Computed values

According to r2SCAN meta-GGA, Mn2Co5As (P4/mmm) has an atomic volume of 12 A^3/atom.
According to r2SCAN meta-GGA, Li₅O(BO₃) (P1) has a mass per unit volume of 2.02 g/cm³, a signed distance to the hull of all other phases (positive above) of 90 meV per atom and a cohesive energy of 4.74 eV/atom.
Experiment gives Ti2Cu3 (P4/nmm) a volume of 13.67 Å³/atom (diffraction). According to GGA-PBE, Ti₂Cu₃ (P4/nmm) has an atomic volume of 14 A^3/atom.
At the HSEsol level, ThSbSe (P4/nmm) shows an atomic volume of 26 A^3/atom.
At the r2SCAN meta-GGA level, LiCaYF₆ (P6̄) shows a total magnetic moment per atom of 0.0 μ_B/atom.
At the GGA-PBE level, TlSr₂I₅ (I4cm) shows a total magnetic moment per atom of 0.0 μ_B/atom.
At the r2SCAN meta-GGA level, Ba₂CdZnO₂S₂ (I4̄m2) shows a total magnetic moment per atom of 0.0 μ_B/atom.
At the r2SCAN meta-GGA level, Tl₃SeF (Cmcm) shows a total magnetic moment per atom of 0.0 μ_B/atom.
According to r2SCAN meta-GGA, Mn₃Rh (Immm) has an atomic volume of 14 A^3/atom.
At the r²SCAN+rVV10 level, UZr₂O₆ (Pmmn) shows a mass per unit volume of 7.97 g/cm³, a signed distance to the hull of all other phases (positive above) of 73 meV per atom and a cohesive energy of 7.59 eV/atom.
According to r²SCAN+U, Ca₄Fe₆O₁₃ (I4̄3m) has a heat of formation of -2.2 eV/atom.
At the r2SCAN meta-GGA level, LiRu₂Si (Fm3̄m) shows a theoretical energy band gap of 0.0 eV.